First-principles data

r2SCAN gives substitutional tantalum on the platinum site (Ta_Pt) in PtCoO2 (No. 166) (on 1 of 7 sublattice sites) an a-axis lattice constant of 2.832 Å, a cell length c of 17.91 Å, a mean dopant–neighbour distance over the 2 closest atoms of 1.978 Å and a change in cell volume per atom of 1.383 %.

PBEsol gives CoNiAgCu (No. 25) a D(E) averaged from about 0.4 eV below to about 0.4 eV above E_F of 1.094 states/eV per atom, a spin polarization P close to the Fermi level of -63.83 % and a highest spin magnetic moment among all atomic sites of 1.720 μ_B.

MACE-MPA-0+D3(BJ) (machine-learned potential) predicts that HfPt2S3Se3 (No. 8) (remark: without LO-TO splitting) has a highest optical phonon frequency at Γ of 323 cm^-1.

OFR2 gives substitutional aluminum on the indium site (Al_In) (site 2 of 2) in InGaSb2 (No. 31) (on 1 of 8 sublattice sites) a calculated HOMO-LUMO gap of 0.025 eV.

HSE06 predicts that BeCdSe2 (No. 122) has a volume of 22 Å^3/atom.

SCAN+rVV10 predicts that Bi2Te2S (No. 12) has a calculated energy gap of 0.4 eV. Measurements on Bi2Te2S (R-3m) find a band gap of 0.22 eV (polycrystal, from the Seebeck coefficient against temperature).

LDA predicts that a (010)-oriented surface of Zr2Ti3Ge4 (No. 14) (6.9 Å thin film) has a vacuum work function of 3.5 eV.

PBEsol predicts that substitutional iron on the chromium site (Fe_Cr) in CrRhNi2 (No. 123) (on 1 of 8 sublattice sites) has a D(E) averaged from about 0.4 eV below to about 0.4 eV above E_F of 1.238 states/eV per atom, a spin polarization P close to the Fermi level of 37.53 %, a M_tot per cell of 14.28 μ_B and a highest spin magnetic moment among all atomic sites of 2.975 μ_B.

SOGGA gives a (100)-oriented surface of Co3Ag2Al (No. 12) (16.2 Å thin film) (remark: doubtful: the cells may differ in a second way, such as a distortion that only some of them made, so their differences needn't come from the stated change) a D(E) averaged from about 0.2 eV below to about 0.2 eV above E_F of 0.932 states/eV per atom and a spin polarization P close to the Fermi level of -62.58 %.

PBEsol predicts that the (100) surface of ZrCd (P4/nmm) (9.2 Å film) has a surface formation energy of 1.5 J/m².

HSE12 predicts that a 2D slab of SrCdAsI (No. 166) (1 layer thick) has a conduction-band effective mass of 0.11 m₀.

PBEsol gives substitutional zinc on the titanium site (Zn_Ti) in Ti3AlC (No. 221) (on 1 of 24 sublattice sites) an energy of substitution of 1.8 eV.

r2SCAN gives substitutional gold on the magnesium site (Au_Mg) in MgZn3S4 (No. 121) (on 1 of 4 sublattice sites) (remark: doubtful) a M_tot per cell of 0.329 μ_B and a highest spin magnetic moment among all atomic sites of 0.089 μ_B.

HSE06 predicts that a neutral Ag vacancy (next to 2 Zn) in Ca2Ag5Zn2 (P4/mmm) (36-atom cell, from the pure elements) (remark: doubtful: it includes the strain energy of another functional's geometry) has a formation enthalpy of 0.4 eV.

LDA predicts that substitutional carbon on the nitrogen site (C_N) in epsilon-Ni3N (on 1 of 6 sublattice sites) has a D(E) averaged from about 0.4 eV below to about 0.4 eV above E_F of 0.739 states/eV per atom.

vdW-DF3-opt1 gives the neutral palladium vacancy (V_Pd) (site 1 of 3) in Ca2Pd3AuSi4 (No. 115) (supercell size: 40 atoms, reference: pure elements) (remark: doubtful: it includes the strain energy of another functional's geometry) a formation enthalpy of 2.1 eV.